Within LDA, In4Te2SeS [#160] (ε_biax = +2.25% in the (0001) plane) is found to have a cell volume per atom of 30.8 Å³ per atom.

Within PBEsol, RaLi2SiSe4 [#121] (lattice fixed to that of Li2RaGeSe4) is found to have an elastic tensor component C33 of 45.14 GPa, an elastic tensor component C44 of 16.11 GPa, a Hill-averaged Poisson ratio of 0.281, a polycrystalline longitudinal sound velocity of 3.468 km s⁻¹, a polycrystalline transverse sound velocity of 1.913 km s⁻¹ and a Debye temperature ΘD from the average sound velocity of 214.4 K.

Within r2SCAN, brownmillerite In2Sr2O5 [#46] (ε_biax = +0.8% in the (100) plane) is found to have a cell volume per atom of 15.8 Å³ per atom. As measured, unstrained In2Sr2O5 (Ima2) has a volume of 15.46 Å³/atom (diffraction).

Within PBEsol, CrCuTe2 [#166] (at p = 6 GPa) is found to have a relative change in volume ΔV/V0 of -16.42 %.